compound  space group  case  theory  remark  result  lab value
rhombohedral SSeSnZn  R3m  -  MS2  -  calculated band gap 0.9 eV  -
Sc2MnSe4  Fd-3m  neutral Sc vacancy, 28-atom cell  DFT (PBEsol)  -  net spin moment of the cell 17 μB; largest spin moment on one atom 4.002 μB  -
epsilon-CoSi  -  (001)-oriented surface, d_slab = 11.1 Å  DFT (PBE)  -  work function 4.5 eV  CoSi (P213): work function 4.87 eV (polycrystal)
rhombohedral Al₄As₂PSb  R3m  (112̄0)-oriented surface, d_slab = 6.1 Å  DFT (PBEsol)  -  surface energy 0.8 J/m2  -
TaN  P63/mmc  In substituting for Ta (site 1 of 2), 1 in 16  PET-OMat-S (machine-learned potential)  -  substitution energy 5.1 eV  -
SiP  -  sheet  DFT (PBE)  -  lattice constant a 3.535 Å; lattice constant b 20.55 Å; height between the outermost atoms 4.726 Å  -
trigonal Ge₂PbSi  P3m1  (112̄0)-oriented surface, d_slab = 10.4 Å  DFT (LDA)  -  ionization energy 4.8 eV  -
CrGeTe2  Pnnm  (001) surface, 6.1 Å film  DFT (PBEsol)  -  mean distance to the nearest neighbour 2.783 Å; distance between the film's outermost nuclei 4.102 Å; shortest distance between two atoms 2.740 Å  -
Ge5SiN8  Pm  neutral Ge vacancy (site 3 of 5), 28-atom cell  PBE+D3(BJ)  -  net spin moment of the cell 4.001 μB; largest spin moment on one atom 0.673 μB  -
C54 Si₂Ti  Fddd  (001)-oriented surface, d_slab = 10.7 Å  DFT (r2SCAN)  -  work function 3.7 eV  Si2Ti (Fddd): work function 3.95 eV
rutile WO2  P42/mnm  (100) surface, 10.0 Å film  DFT (PBE)  -  surface energy 1.5 J/m2  -
orthorhombic tantalum vanadium silicide (Ta₂VSi₆)  C222  (001)-oriented surface, d_slab = 6.5 Å  PET-MAD-S 1.6 (machine-learned potential)  -  surface energy 2.4 J/m2  -
tetragonal HfO₄Si  I4₁md  -  DFT (r2SCAN)  -  hole mass (harmonic mean over directions) 1.727 m_e  -
monoclinic Ge₂SSnTe₂  Cm  (010)-oriented surface, d_slab = 8.4 Å  DFT (PBE)  -  electron affinity 3.9 eV  -
triclinic Ge₅Si₇  P1  neutral missing Ge atom (site 5 of 5), 24-atom host supercell, Ge-rich regime  DFT (r2SCAN)  doubtful: it includes the strain energy of another functional's geometry  defect formation energy 3.4 eV  -
hexagonal barium platinum antimonide (BaPtSb)  P6̄m2  (112̄0)-oriented surface, d_slab = 4.6 Å  DFT (PBE)  -  surface energy 0.5 J/m2  -
B1 NY  -  (001)-oriented surface, d_slab = 12.1 Å  HSE06@PBE  -  calculated smallest direct gap 1.356 eV  bulk NY (Fm-3m): smallest direct gap 1.45 eV (powder, optical absorption edge)
tetragonal strontium copper antimonide (SrCu₂Sb₂)  P4/nmm  (100)-oriented surface, d_slab = 9.0 Å  r2SCAN+D4  doubtful  density of states within about 0.2 eV of the Fermi level 0.392 states/eV per atom  -
Sc3AlN4  C2/m  (010) surface, 4.7 Å film  HSEsol  -  electron affinity 2.8 eV  -
hexagonal zirconium titanium nitride (ZrTiN₂)  P6̄m2  (112̄0)-oriented surface, d_slab = 4.6 Å  PET-OMat-S (machine-learned potential)  -  surface energy 2.1 J/m2  -
α-quartz GeO2  P3221  (0001) surface, 7.6 Å film  HSE06@PBE  -  electron affinity 5.1 eV  -
Bi3SbI12  R3  -  PBE+D3(BJ)  -  energy of formation -0.8 eV/atom  -
tetragonal calcium hafnium nickel carbide (CaHfNi₂C₂)  P4̄m2  -  DFT (PBEsol)  -  density of states within about 0.4 eV of the Fermi level 0.460 states/eV per atom  -
MgCdZnS3  C2221  -  DFT (PBEsol)  -  energy of formation -0.9 eV/atom  -